According to GGA-PBE, HfZrTi2S8 (P1) (remark: doubtful) has a m_e* of 2.02 m₀. At the GGA-PBE level, the (001) surface of ZnTa2O6 (C2) (17.5 Å film) (remark: doubtful: it includes the strain energy of another functional's geometry) shows a γ_surf of 1.04 J/m^2. According to GGA-PBEsol, Co1 Fe1(11-20) surface (#187) (4.8-Å-thick slab) (remark: doubtful) has a γ_surf of 3.80 J/m^2. According to GGA-PBEsol, Rh2 Ru5(100) surface (#12) (13.2-Å-thick slab) has an average DOS within approximately ±0.2 eV of the Fermi level of 1.211 states/eV per atom. According to GGA-PBEsol, a neutral H interstitial in LaYCl6 (P-6) (24-atom cell) has a largest atomic shift in the host crystal of 0.088 angstrom. According to MACE-MPA-0+D3(BJ) (machine-learned potential), BaSrHf2O6 (Cmcm) has a polycrystalline shear modulus in the Voigt-Reuss-Hill approximation of 91.88 GPa, a modulus of elasticity (Hill average) of 231.5 GPa, a VRH Poisson's ratio of 0.260, a longitudinal sound velocity v_l (polycrystalline) of 5.977 km s⁻¹, a S-wave velocity of the polycrystalline material of 3.404 km s⁻¹ and a Debye temperature Θ_D from the average sound velocity of 465.2 K. According to GGA-PBEsol, NaCl-type KI(001) surface (18.0-Å-thick slab) has an ionization potential (IP) of 5.75 eV. As measured, KI (Fm-3m) has an ionisation energy of 7.3 eV (photoemission threshold). At the GGA-PBEsol level, Cd1 S2 Se2 Zn3 (#156) shows a calculated widest DOS gap near the Fermi level E_F of 1.220 eV and a calculated highest occupied to lowest unoccupied eigenvalue gap of 1.220 eV. At the GGA-PBEsol level, hafnium at the titanium position (Hf_Ti) in G-phase Ti6Ni16Ge7 (substitution level 1/6) shows a substitution energy of -0.42 eV. According to SevenNet-0+D3(BJ) (machine-learned potential), selenium at the tellurium position (Se_Te) in Si1 Te1 Zr1 (#129) (substitution level 1/16) has a substitution energy of -0.76 eV. At the GGA-PBE level, a neutral missing sodium atom (v_Na) (site 1 of 2) in Na1 O1 (#189) (36-site supercell) shows a mean outward NN displacement Δr around the defect of 0.106 angstrom and a largest atomic shift in the host crystal of 0.182 angstrom. At the GGA-PBEsol level, Ga1 Ta3 Zn1 (#65) shows a ΔH_f of -0.14 eV per atom. At the GGA-PBE level, germanium at the gallium position (Ge_Ga) (next to 1 Ga, 2 Se and 1 Te) in Ga3 Se1 Te2 (#12) (substitution level 1/18) shows a calculated widest DOS gap near the Fermi level E_F of 0.508 eV and a calculated highest occupied to lowest unoccupied eigenvalue gap of 0.000 eV. As measured, Ga3 Se1 Te2 (alloy, C2/m) has a band gap of 1.78 eV (nanostructure, room-temperature photoluminescence). At the GGA-PBEsol level, As1 Ga3 In1 P1 Sb2 (#8) shows a bulk modulus B_0 of 58 GPa. According to PET-OMAD-S (machine-learned potential), As2 La1 Ru2 (#139) has a ΔH_f of -0.76 eV per atom. According to optB88-vdW, S1 Se1 W1 (#164) (remark: doubtful: it includes the strain energy of another functional's geometry) has a ΔH_f of -0.74 eV per atom. At the GGA-PBE level, tin at the antimony position (Sn_Sb) (site 2 of 2) in a sheet of Bi2 S1 Sb2 Se1 Te4 (substitution level 1/4) (remark: doubtful: the moment doesn't fit the electron count, so bands are partly filled on this k-mesh) shows a net spin magnetization integrated over the cell of 0.548 Bohr magnetons and a maximum local spin moment of 0.066 Bohr magnetons. At the HSE06@PBE level, In4 S1 Se3 (#156) shows a calculated widest DOS gap near the Fermi level E_F of 0.975 eV and a calculated highest occupied to lowest unoccupied eigenvalue gap of 0.975 eV. According to GGA-PBEsol, Mo1 N2 Zr1 (#187) has an average DOS within approximately ±0.4 eV of the Fermi level of 0.287 states/eV per atom. According to GGA-PBEsol, C substituting for N (site 1 of 8) in Ge3Si3N8 (Pm) (6.25% C) has a net spin magnetization integrated over the cell of 1 Bohr magnetons and a maximum local spin moment of 0.231 Bohr magnetons. According to GGA-PBE, neutral boron at an interstitial site (B_i) in In2 Na1 (#191) (36-site supercell) has a largest atomic shift in the host crystal of 0.249 angstrom. At the HSE06@PBE level, a nanosheet of B2 C1 S1 shows a calculated band gap E_g of 2.48 eV. At the HSE06@PBE level, a nanosheet of Mo1 S3 Se1 W1 (#8) (1-layer-thick film) shows a calculated band gap E_g of 2.26 eV. According to GGA-PBEsol, LaCN2Cl (P21/m) has a minimum nearest-neighbour distance of 1.219 angstrom.